DFT results

Sc₄SiS₄ (space group Cc), cell parameters taken from In₄SiS₄ | HSE06 hybrid DFT (remark: doubtful: a control may not isolate what it is meant to, or may not be quite as described) | calculated minimum vertical band gap: 0.942 eV
LuTaSe₄ (space group P2/c) | HSE12s | calculated minimum vertical band gap: 1.206 eV
Cs2WO3 (space group P-62c) | HSE06 hybrid DFT | calculated minimum vertical band gap: 3.567 eV
AuRhSe₂ (space group P6₃/mmc), +2.25% [0001]/[112̄0] shear strain | LC-ωPBE | calculated minimum vertical band gap: 6.126 eV | energy relative to the unstrained structure: 0.521 meV per atom | shear stress: 0.345 GPa
V₂Te₉ (space group C2/c) | HSE03 | calculated minimum vertical band gap: 0.726 eV
Ba2BiTaO6 (space group C2/m), -0.75% uniaxial strain along [001] | CAM-B3LYP | calculated minimum vertical band gap: 6.519 eV | median of the energy distribution of optical transitions: 11.56 eV; vs experiment: Ba2BiTaO6 (R-3): band gap 3.2 eV (film, 40 nm, optical absorption)
half-Heusler TiPtGe (space group F4̄3m), uniaxial [110] strain of +0.75% | DD-RSH-CAM | calculated minimum vertical band gap: 2.403 eV
C₄H₄O₂ (space group P2₁), +2% isotropic strain within the (001) plane | GW (G0W0 from PBEsol) | calculated minimum vertical band gap: 6.879 eV